{"formula": "Ag5Al", "sg": "Cmmm", "case": "(010) surface, 6.0 Å film", "xc": "HSE", "average DOS within approximately ±0.2 eV of the Fermi level [states/eV per atom]": 0.351}
{"formula": "TaFe (110)", "sg": "Pm-3m, cubic", "case": "6.4 Å thick layer", "xc": "HSE", "remark": "doubtful", "WF [eV]": 4.45}
{"formula": "B2 TiRu", "sg": "Pm-3m", "case": "Fe substituting for Ru, 1 in 16", "xc": "r²SCAN", "cell length a [angstrom]": 3.060, "average of the 8 shortest interatomic distances from the doping site [angstrom]": 2.626, "relative change in volume per atom [%]": -0.657}
{"formula": "ordered Cd0.4Zn0.6S", "sg": "Cm, monoclinic", "xc": "HSE", "calculated largest spacing between adjacent energy levels near the Fermi level [eV]": 2.643, "calculated gap between the highest occupied and lowest unoccupied levels [eV]": 2.643}
{"formula": "NbMo2Pt", "sg": "P42/mmc", "case": "neutral Mo vacancy, 32-atom cell", "xc": "r²SCAN", "average DOS within approximately ±0.4 eV of the Fermi level [states/eV per atom]": 1.015}
{"formula": "Zr4NiGa (100)", "sg": "I422, tetragonal", "case": "13.3 Å thick layer", "xc": "r²SCAN+rVV10", "average DOS within approximately ±0.2 eV of the Fermi level [states/eV per atom]": 1.145}
{"formula": "Hf5AlSn2", "sg": "C2/c, monoclinic", "case": "neutral Al vacancy (VAl), cell size N_atoms = 32", "xc": "r²SCAN", "average nearest-neighbor outward relaxation at the defect site [angstrom]": -0.032, "largest displacement of a host atom [angstrom]": 0.072}
{"formula": "Cs2HfCl4Br2 (100)", "sg": "C2/m, monoclinic", "case": "6.4 Å thick layer", "xc": "r²SCAN", "calculated bandgap [eV]": 4.15}
{"formula": "CaZn4Al2", "sg": "I4/mmm, tetragonal", "xc": "GGA-PBEsol", "average DOS within approximately ±0.4 eV of the Fermi level [states/eV per atom]": 0.391}
{"formula": "Ba2CN2Br2", "sg": "C2/m, monoclinic", "xc": "HSE", "calculated bandgap [eV]": 4.90}
{"formula": "6H-silicon carbide", "case": "Mg incorporated on the Si sublattice (MgSi) (site 3 of 3), 1-in-24 replacement", "xc": "LDA", "remark": "doubtful: the moment doesn't fit the electron count, so bands are partly filled on this k-mesh", "cell spin magnetic moment [μB]": 0.621, "largest local magnetic moment (spin contribution) [μB]": 0.069}
{"formula": "WMoSSe3", "sg": "Pmm2, orthorhombic", "case": "Cl incorporated on the S sublattice (ClS), 1-in-8 replacement", "xc": "PBEsol+DMFT", "max. long-lived d moment (PM state) [μB]": 0.403, "largest instantaneous d-shell moment m_inst [μB]": 1.792}
{"formula": "orthorhombic La2CoO4", "case": "N incorporated on the O sublattice (NO) (6-fold site), 1-in-16 replacement", "xc": "r²SCAN", "average DOS within approximately ±0.4 eV of the Fermi level [states/eV per atom]": 0.107, "spin polarization around the Fermi energy [%]": -77.22, "largest local magnetic moment (spin contribution) [μB]": 2.413}
{"formula": "D024 TiPd3", "sg": "P63/mmc, hexagonal", "case": "Mn incorporated on the Ti sublattice (MnTi) (site 2 of 2), 1-in-12 replacement", "xc": "r²SCAN", "energy of substitution [eV]": 0.39}
{"formula": "pyrochlore gadolinium stannate", "case": "Zr incorporated on the Gd sublattice (ZrGd), 1-in-8 replacement", "xc": "HSE", "calculated largest spacing between adjacent energy levels near the Fermi level [eV]": 4.253, "calculated gap between the highest occupied and lowest unoccupied levels [eV]": 0.000, "experimental value": "undoped Gd2Sn2O7 (Fd-3m): band gap 4.9 eV (experimental value quoted from Pei et al.)"}
{"formula": "Mo2S2SeTe", "case": "free-standing 2D crystal", "xc": "TASK", "remark": "doubtful", "CBM depth below vacuum [eV]": 3.57}